DFT (r2SCAN) gives Al2ScSn in P4/mmm, No. 123 a c-axis resistivity–mean free path product of 8.129 10⁻¹⁶ Ω m². DFT (LDA) predicts that CdPt5P in P4/mmm, No. 123 has a density of electronic states g(E) within roughly 0.2 eV on either side of the Fermi level of 0.434 states/eV per atom. vdW-DF2 predicts that hcp Al (+1.6% strain applied along the [0001] axis) has a mean atomic volume of 17.7 A^3/atom. As measured, unstrained Al (Fm-3m) has a volume of 16.60 Å³/atom (diffraction). hybrid DFT (HSE06) gives Ba2TaSnO6 in Fm-3m a mean atomic volume of 14.9 A^3/atom. MEAM (force field) gives AlN in P42/mnm, No. 136 ((110) in-plane biaxial strain of +1%) (remark: doubtful: it relaxed to a cell whose proportions differ from the given one's by over 8%) a mean atomic volume of 10.9 A^3/atom. Experimentally, unstrained AlN (P63mc) has a volume of 10.43 Å³/atom (diffraction). PET-MAD-S 1.6+D3(BJ) (machine-learned potential) gives Cu2ZnHfS4 in I-42m, No. 121 ((001) in-plane biaxial strain of +1.6%) a strain energy per atom of 2.135 meV atom⁻¹ and an average in-plane stress (tensile positive) of 1.099 GPa. DFT-PBEsol gives LiGaGeSeS3 in P1 a B0 of 30 GPa. hybrid DFT (HSE06) gives TiRh2 in Cmmm, No. 65 a calculated VBM–CBM gap of 0.00 eV. rVV10 gives HfTiSe2Te2 in Pm, No. 6 ((100) in-plane biaxial strain of +0.5%) a lowest ω_opt(Γ) (< 0 if imaginary) of 60.38 cm⁻¹. DFT (r2SCAN) predicts that Zn2As2O7 in C2/c (remark: doubtful: two programs disagree under PBEsol) has a mean As-site bond distance (CN = 4) of 1.691 angstrom. SOGGA gives MgHg2Te3 in I-4m2, No. 119 a ΔEf of -0.32 eV per atom. PET-MAD-S 1.6 (machine-learned potential) predicts that InScO3 in R3c has a lowest ω_opt(Γ) (< 0 if imaginary) of 149.8 cm⁻¹, an average κL at 300 K of 13.98 W/mK, a 300 K lattice thermal conductivity (LTC) transverse to the c axis of 13.55 W/mK, a c-axis phonon thermal conductivity κph at T = 300 K of 14.85 W/mK and an orientation-averaged phonon thermal conductivity at 300 K for isotopically pure material of 13.99 W/mK.